First-principles data

- AgYS2 (P-3m1): PET-OMAD-S+D3(BJ) (machine-learned potential) volume per atom 19.7 Å³/atom
- InCdLi2 (F-43m): DFT-PBEsol volume per atom 18.5 Å³/atom
- Li2ScTlS2Se2 (P1): DFT-r2SCAN volume per atom 25.1 Å³/atom
- Al4Co6NbTa (I4/mmm): DFT-r2SCAN volume per atom 12.1 Å³/atom
- ordered GaP0.8Sb0.2 (Cm): DFT-PBEsol volume per atom 21.6 Å³/atom
- SnGe6C (P3m1), +2.25% uniaxial strain along [0001]: DFT-HSE06 volume per atom 21.8 Å³/atom
- LuVO4 (P2/c): SevenNet-l3i5 (machine-learned potential) volume per atom 11.2 Å³/atom [experiment: LuVO4 (I41/amd): volume = 12.80 Å³/atom (298 K, diffraction)]
- Mn4Ce4SiGe3 (I4mm), at 10 GPa: MACE-MPA-0 (machine-learned potential) volume per atom 17.3 Å³/atom
- GaTi2N (R-3m): PET-OMat-S (machine-learned potential) volume per atom 13.2 Å³/atom
- Rb2Mg2PBi (P4mm): DFT-PBEsol volume per atom 30.5 Å³/atom
- AlAg (Amm2): DFT-HSE06 volume per atom 18.1 Å³/atom [experiment: AlAg (R-3m): volume = 17.18 Å³/atom (diffraction)]
- AlGa3Sb3N (Pmm2): DFT-r2SCAN volume per atom 23.0 Å³/atom
- ZnRhPtSc (I-4m2): DFT-r2SCAN volume per atom 15.2 Å³/atom
- Ni3IrLu2 (R-3m): r²SCAN+rVV10 volume per atom 14.9 Å³/atom
- SnRu3Sc2 (P-3m1): DFT-PBEsol volume per atom 15.9 Å³/atom
- IrRuY (Imma), -1.5% biaxial strain in the (001) plane: PET-OMAD-S (machine-learned potential) volume per atom 17.1 Å³/atom
- In2CuPS2 (I-4m2): WC volume per atom 22.7 Å³/atom
- MoTi2B6 (P6/mmm): MACE-MPA-0 (machine-learned potential) volume per atom 8.6 Å³/atom
- Ga2CuPt2 (P-3m1): HISS volume per atom 15.7 Å³/atom
- Mo2TaTiGe2 (P4mm): DFT-PBEsol volume per atom 15.8 Å³/atom
- HfCd2O4 (Cmmm): DFT-PBEsol volume per atom 13.6 Å³/atom
- half-Heusler PtTiGe: MS0 volume per atom 17.4 Å³/atom
- WMgSe4 (C2/c): r²SCAN+rVV10 volume per atom 24.9 Å³/atom
- Al2AgCuO4 (P-6m2), 1 + 1 superlattice: DFT-r2SCAN volume per atom 10.5 Å³/atom